PET-OMat-S (machine-learned potential) predicts that ZnRu4V3 (space group R-3m) has a volume of 13.6 Å³ per atom.
r2SCAN+SOC gives Ga2In2PdSr (space group Cmc2_1) a volume of 22.4 Å³ per atom.
r2SCAN predicts that Ru8Ni (space group I4/mmm) has a volume of 13.3 Å³ per atom.
r2SCAN gives Cu8SiGe3 (space group I4mm) a volume of 13.4 Å³ per atom.
PET-OMat-S (machine-learned potential) gives NiNaO2 (space group P2_1/c) a volume of 10.2 Å³ per atom. Experimentally, NiNaO2 (C2/m) has a volume of 9.98 Å³/atom (diffraction).
PBEsol predicts that RhMo (space group P4/mmm) has a volume of 14.3 Å³ per atom.
r2SCAN gives BaGe7As10P2 (space group P-1) a volume of 24.1 Å³ per atom.
MACE-MPA-0 (machine-learned potential) gives Sn2PdPt3La2 (space group P3m1) a volume of 22.9 Å³ per atom.
r2SCAN predicts that AlIn4As3Sb2 (space group R3m) has a volume of 29.9 Å³ per atom.
r2SCAN+rVV10 predicts that Rh3MgCa2 (space group P6_3/mmc) has a volume of 18.3 Å³ per atom.
r2SCAN predicts that Ru2CaBSi2 (space group P4/mmm) has a volume of 14.9 Å³ per atom.
r2SCAN gives GaRhRuZr (space group F-43m) a volume of 15.4 Å³ per atom.
r2SCAN predicts that Rb2Al3 (space group I4/mmm) has a volume of 32.3 Å³ per atom.
r2SCAN predicts that CuNbTe2 (space group P2_1/m) has a volume of 22.7 Å³ per atom.
PET-OMAD-S (machine-learned potential) predicts that Zr2Hf6Ti (space group Amm2) has a volume of 21.1 Å³ per atom.
HSE06 predicts that NiNb3 (space group Pm-3n) has a volume of 16.1 Å³ per atom.